We ran DFT-r2SCAN on petedunnite (CaZnSi2O6) (C2/c) and found that its static permittivity is 9.2.
We ran LAK on monoclinic In2BAlN4 (Cm) and found that its volume is 11.9 Å³ per atom.
When orthorhombic Au3Ga3Bi2 (Pmm2) is calculated with PW91 (remark: doubtful: it includes the strain energy of another functional's geometry), the energy of formation is -0.02 eV per atom.
In experiments on unstrained CsVBr3 (P63/mmc), the volume is 31.36 Å³/atom (diffraction). When CsVBr3 (P63/mmc) (+1.5% biaxial strain in the (0001) plane) is calculated with PET-OMat-S+D3(BJ) (machine-learned potential), the volume is 32.3 Å³ per atom.
Experimentally, KMgSb (P4/nmm) has a volume of 31.65 Å³/atom (diffraction). We ran DFT-r2SCAN on tetragonal KMgSb (P4/nmm) and found that its volume is 32.0 Å³ per atom.
We ran DFT-r2SCAN on orthorhombic ordered Hf0.5Zr0.5O2 (Pmn21) and found that its lattice constant a is 3.233 Å, its lattice constant b is 9.689 Å, its lattice constant c is 4.843 Å, its density is 7.307 g/cm³ and its mean distance to the nearest neighbour is 2.085 Å.
We ran DFT-PBEsol on tetragonal HfO2 (-1.5% uniaxial strain along [001]) and found that its mean transverse strain is 0.172 %.
We ran PBE+U on orthorhombic VTaO4 (Cmc21) and found that its net moment is 0.33 μB per atom.